Calculated properties

PBEsol gives Hf4AlB2Te (#187) an average volume per atom of 17.8 A^3/atom.
PBEsol gives Cs3KPb4O6 (R3) an average volume per atom of 25.3 A^3/atom.
r²SCAN+rVV10 predicts that Cu4Fe2SiGeS8 (#6) (remark: doubtful) has a conduction-band effective mass of 1.57 m0.
MACE-MPA-0 (machine-learned potential) gives Nb4CN3 (#10) a lowest q = 0 optical phonon frequency ν_opt (minus sign if imaginary) of 144.9 cm^-1.
PBEsol gives Pd2CuAl (Cmmm) a bulk modulus of 181 GPa.
r2SCAN gives the barium indium germanide BaInGe (#156) a ρab (phonon-limited, 300 K) of 79.23 μΩ-cm, a c-axis electron-phonon resistivity at 300 K of 108.3 μΩ-cm, a λe-ph of 0.830 and a mean free path le of conduction electrons at 300 K of 3.185 nm.
BLYP predicts that hexagonal close-packed Lu (+3% isotropic strain within the (11-20) plane) has an average volume per atom of 31.2 A^3/atom. Experimentally, unstrained Lu (P63/mmc) has a volume of 29.50 Å³/atom (diffraction).
PBEsol gives the La-Sc compound La4Sc (#166) (at p = 2 GPa) a calculated Eg of 0.00 eV.
AM05 predicts that the Pd-Sn compound Pd3Sn (#59) has a DOS near EF (about ±0.2 eV) of 0.388 states/eV per atom.
PBEsol predicts that the Mg-Pt-In compound MgPt3In2 (#164) has an average volume per atom of 16.8 A^3/atom.
PET-OMat-S+D3(BJ) (machine-learned potential) gives 2H-WSe2 (P63/mmc) an average κL at 300 K of 34.49 W/(m·K), a phonon thermal conductivity perpendicular to the c-axis at 300 K of 50.42 W/(m·K), a κL,c(300 K) of 2.612 W/(m·K) and an orientation-averaged phonon thermal conductivity at 300 K for isotopically pure material of 37.64 W/(m·K). Experiment gives WSe2 (P63/mmc) a thermal conductivity of 40 W/(m K) (in the basal plane, 295 K, time-domain thermoreflectance) and a thermal conductivity of 2.45 W/(m K) (along c, 295 K, time-domain thermoreflectance).
SevenNet-l3i5 (machine-learned potential) gives the iridium gallium germanide Ir4Ga3Ge (#123) (in the Co4Ga3Ge lattice) a lowest q = 0 optical phonon frequency ν_opt (minus sign if imaginary) of 47.54 cm^-1.
optB88-vdW gives the Rh-Ir compound Rh3Ir (#221) (under uniaxial strain of +3% in the [001] direction) an average volume per atom of 14.4 A^3/atom.
PBEsol gives GaAlN2 (P4/nmm) (+0.8% biaxial strain in the (001) plane) a calculated Eg^dir of 2.041 eV.
PBEsol gives GePtO4 (#109) an E_f of -1.16 eV per atom.
BLYP+SOC gives the Cu-Pd-Ni compound CuPdNi2 (#10) a net magnetic moment μ of 0.32 Bohr magnetons per atom.
r²SCAN+SOC gives the Cr-Rh compound CrRh3 (#194) a net magnetic moment μ of 0.38 Bohr magnetons per atom.
optB88-vdW gives Nb4InB2P (#187) a DOS near EF (about ±0.2 eV) of 0.255 states/eV per atom.
G0W0+BSE predicts that Cs2H2S (#15) has an EB of the lowest-lying direct exciton of 0.628 eV, an energy of the lowest optically active exciton of 4.272 eV and a refractive index at λ = 589 nm from the Bethe–Salpeter equation of 2.016.
PBEsol predicts that Cs2KLa3Se6 (C2/m) has an εs of 13.4.
HSE12s gives A15 V3Ge (under uniaxial strain of -0.5% in the [001] direction) an average volume per atom of 13.1 A^3/atom. In the lab, unstrained V3Ge (Pm-3n) shows a volume of 13.48 Å³/atom (diffraction).
PBEsol predicts that the Au-Cd-In compound Au9CdIn2 (#164) has a bulk modulus of 145 GPa.
r2SCAN predicts that the W-Ni-Pt compound W2NiPt (#47) (in the W2RuPt lattice) has a DOS near EF (about ±0.2 eV) of 0.853 states/eV per atom, a Fermi-surface average of vF of 3.196 10⁵ m/s, a polarization-averaged intraband plasma energy of 4.747 eV and a mean ρ0 × λ over crystal directions of 9.921 10⁻¹⁶ Ω m².
PET-OMat-S+D3(BJ) (machine-learned potential) predicts that the indium sulfide InS (#194) (remark: without LO-TO splitting) has a top zone-centre optical mode of 291 cm^-1. Experiment gives InS (Pnnm) a highest zone-centre phonon of 317.6 cm⁻¹ (single crystal, 300 K, Raman scattering).
r²SCAN+D3(BJ) gives the magnesium tin arsenide MgSnAs2 (#33) a hole conductivity effective mass (directional harmonic mean) of 0.263 m0.
r2SCAN predicts that the calcium nickel boride CaNi2B2 (#15) has a λe-ph of 0.181 and a mean free path le of conduction electrons at 300 K of 11.38 nm.
SCAN+rVV10 predicts that SrCdO2 (P3121) has an E_f of -2.07 eV per atom.
r2SCAN predicts that Y2NiAg (Amm2) (remark: without LO-TO splitting) has a top zone-centre optical mode of 184 cm^-1.
PET-MAD-S 1.6 (machine-learned potential) predicts that the Ta-Pb compound Ta2Pb (#139) has a bulk modulus of 133 GPa.
r2SCAN predicts that LiHg2TlSeS3 (#8) has a mean interatomic distance between sulfur and its 4 nearest neighbouring atoms of 2.533 angstrom and a mean interatomic distance between selenium and its 4 nearest neighbouring atoms of 2.636 angstrom.
r2SCAN gives AuSbO4 (#15) a mean distance d_avg of the 4 nearest atoms from the Sb site of 1.973 angstrom.
HSEsol gives ZnSnAs2 (P-4m2) (on the lattice of ZnSnP2) a calculated Eg^dir of 0.929 eV. In experiments on unstrained ZnSnAs2 (I-42d), the band gap is 0.7 eV (polycrystal, thermal gap from Arrhenius slope of high-temperature conductivity).